According to MACE-MPA-0 (machine-learned potential), MgSiN2 in P3m1 (constrained to the MgGeN2 lattice) (remark: without LO-TO splitting) has a top optical phonon of 929 cm-1. Experimentally, unstrained MgSiN2 (wurtzite-derived orthorhombic, Pna21) has a highest zone-centre phonon of 1026 cm⁻¹ (powder, Raman).
At the DFT-PBEsol level, Al2Mo in P-3m1 (remark: without LO-TO splitting) shows a top optical phonon of 407 cm-1.
At the PBE+D3(BJ) level, NbS2 in P-3m1 (remark: without LO-TO splitting) shows a top optical phonon of 406 cm-1. Measurements on NbS2 (3-layer polytype, R3m) find a highest zone-centre phonon of 450 cm⁻¹ (Raman spectroscopy).
At the DFT-PBEsol level, LiSbS2 in R-3m (remark: without LO-TO splitting) shows a top optical phonon of 285 cm-1.